With r2SCAN+rVV10, we obtain for CsAgH2I4 (space group I222) a theoretical energy gap of 3.43 eV. With r2SCAN+rVV10, we obtain for C10H17N5O5 (space group #4) a conduction-band effective mass along b of 3.3 m₀ and an electron effective mass in a direction tilted 2 degrees from the c axis of 19 m₀. Calculations on SrPd4In2Ga (space group R-3m) with r²SCAN yield a dip position in the reflection spectrum of 450 nm and a reflectivity at the dip of 39 %. With r²SCAN, we obtain for Ca3Rh4Si4 (space group I-43m) a plasma energy of 2.51 eV, a root mean square (RMS) electron velocity on the Fermi surface of 3.46 ×10⁵ m/s and a ρλ of 28.3 ×10⁻¹⁶ Ω m². With r2SCAN+U+rVV10, we obtain for Cr2TlRb3Br9 (space group #164) a theoretical electronic band gap Eg with SOC included of 0.00 eV. With r²SCAN, we obtain for GaZn8Au2 (space group #12) a nearest-neighbour spacing d(Zn–Zn) of 2.53 Å, a nearest-neighbour Zn–Ga distance of 2.57 Å and a nearest-neighbour Au–Zn distance of 2.64 Å. Calculations on La2Pt3Al4Si (space group P-4m2) with r²SCAN yield a 3p-projected electron count per Al site in the occupied bands of 2.1, a centroid of the occupied Al 3p PDOS (EF = 0) of -3.34 eV, a 3p-projected electron count per Si site in the occupied bands of 2.8 and a centroid of the occupied Si 3p PDOS (EF = 0) of -3.67 eV. Calculations on BaLaRh (space group R-3m) with r2SCAN+rVV10 yield a ρλ along the worst axis of 46.0 ×10⁻¹⁶ Ω m². With r2SCAN+U+rVV10, we obtain for CsTl2CrCl6 (space group P21/c) a mean Bader basin volume V_Bader of Cs of 38.8 Å^3, a mean Bader basin volume V_Bader of Tl of 31.5 Å^3, a mean Bader basin volume V_Bader of Cr of 9.2 Å^3 and a mean Bader basin volume V_Bader of Cl of 30.1 Å^3. In experiments on PtMo3 (Pm-3n), the volume is 15.50 Å³/atom (diffraction). Calculations on Cr3Si-type PtMo3 with r²SCAN yield a volume per atom of 15.5 Å^3/atom. Calculations on Sn4Sr12N3 (space group #123) with r²SCAN yield a plasma energy of 1.76 eV, a root mean square (RMS) electron velocity on the Fermi surface of 2.56 ×10⁵ m/s, a ρλ of 43.2 ×10⁻¹⁶ Ω m², a ħω_p,min of 1.20 eV, a maximum plasma energy ħω_p of 1.99 eV and an electrical resistivity times electron mean free path (ρ·λ) for transport along the best axis of 34.0 ×10⁻¹⁶ Ω m². Calculations on TiCaSrO4 (space group #107) with r²SCAN yield a Ca quadrupolar coupling magnitude of 2.83 MHz, a highest-frequency Ca NQR line of 0.606 MHz, a titanium electric field gradient (Vzz) of 0.41 ×10²¹ V/m², an asymmetry parameter of the electric field gradient at Ti of 0.00, a Ti quadrupolar coupling magnitude of 2.45 MHz and a highest-frequency Ti NQR line of 0.525 MHz. Calculations on Zn4PdNi (space group #12) with r²SCAN yield an ε′(633 nm) of -6.6 and an imaginary dielectric function ε2(633 nm) of 14. When Al2CaSi2 (P-3m1) is measured, the volume is 21.11 Å³/atom (diffraction). Calculations on Al2CaSi2 (space group #194) with r²SCAN yield a volume per atom of 21.1 Å^3/atom. Calculations on Sr3Au11 (space group Immm) with r²SCAN yield an unscreened free-carrier plasma energy ħω_p of 4.06 eV, a lowest principal unscreened plasma frequency of 3.52 eV, a Q_LSP (−ε′/ε″) at 633 nm of 1.0, a solar energy absorption of an opaque layer of 36 %, a VLT (10 nm film) of 43 % and a bandwidth of hyperbolic dispersion of 0.00 eV. Calculations on RhPS4 (space group #2) with r2SCAN+rVV10 yield an electron effective mass at 12° from [111] of 0.76 m₀, an electron effective mass at 15° from [1−10] of 1.0 m₀ and an electron effective mass at 6° from [11−1] of 3.4 m₀.